Calculated properties

MS-PBEl run on Cs3Li2Cl5 in Imm2 finished: volume = 32.0 Å³ per atom
PET-OMAD-S (machine-learned potential) run on RbLi2YCl6 in R-3 finished: volume = 28.3 Å³ per atom
HSE06 run on Nb5Ga in P2/m, uniaxial [100] strain of +1.5% finished: volume = 17.4 Å³ per atom
PET-MAD-S 1.6 (machine-learned potential) run on Al5P2Sb3 in C2 finished: volume = 25.5 Å³ per atom
PET-OMat-S (machine-learned potential) run on Ca3CoC4 in C2/m, under biaxial strain of -0.5% in the (100) plane (remark: doubtful: it relaxed to a cell whose proportions differ from the given one's by over 8%) finished: volume = 15.4 Å³ per atom
r2SCAN+SOC run on SrMgZnGa2 in I-4m2, under biaxial strain of +0.75% in the (110) plane finished: volume = 22.1 Å³ per atom
LDA run on NaHS in I4/m, under biaxial strain of +1.2% in the (001) plane finished: volume = 16.0 Å³ per atom
r2SCAN run on YAlO3 in Pnma, +1.2% uniaxial strain along [100] finished: volume = 10.2 Å³ per atom [experimental value: unstrained YAlO3 (P63/mmc): volume 12.34 Å³/atom (diffraction)]
r2SCAN run on Ca3STe2 in P-3m1 finished: volume = 29.1 Å³ per atom
PBEsol run on CaMgS2O8 in R-3 finished: volume = 11.1 Å³ per atom
SOGGA11 run on Cs2CoS2F in P-3m1, uniaxial [0001] strain of +1.5% finished: volume = 25.2 Å³ per atom
r2SCAN run on Ga4AlN4As in I-4m2 finished: volume = 13.0 Å³ per atom
GFN1-xTB (tight binding) run on Ga5As4Sb in Cm finished: volume = 25.0 Å³ per atom
r2SCAN run on La6Al3Ga2Ge in C2 finished: volume = 28.6 Å³ per atom
PBEsol run on Mg3Cu2ZnSi2 in P3m1 finished: volume = 16.0 Å³ per atom
r2SCAN run on ZrNi4Ga in F-43m finished: volume = 12.7 Å³ per atom
r2SCAN run on AgBS2 in I-42d, under biaxial strain of -3% in the (001) plane finished: volume = 15.8 Å³ per atom
LDA run on B2AsN in P-4m2, under biaxial strain of +0.5% in the (001) plane finished: volume = 9.3 Å³ per atom
PBEsol run on Ba2CaS3 in Immm finished: volume = 28.6 Å³ per atom
TM run on Ca4Sc2Ga4O13 in I-42m (remark: doubtful: the cell isn't fully relaxed) finished: volume = 16.7 Å³ per atom
r2SCAN run on PdPt3Ag4 in C222 finished: volume = 16.1 Å³ per atom
HSEsol run on Rh3Pd3Zn3InGa2 in Cmm2, under 2 GPa finished: volume = 13.8 Å³ per atom
MACE-MPA-0 (machine-learned potential) run on W2V3MoCr2 in I4mm finished: volume = 14.0 Å³ per atom
r2SCAN run on Al2PAs in Pmc21 finished: volume = 21.6 Å³ per atom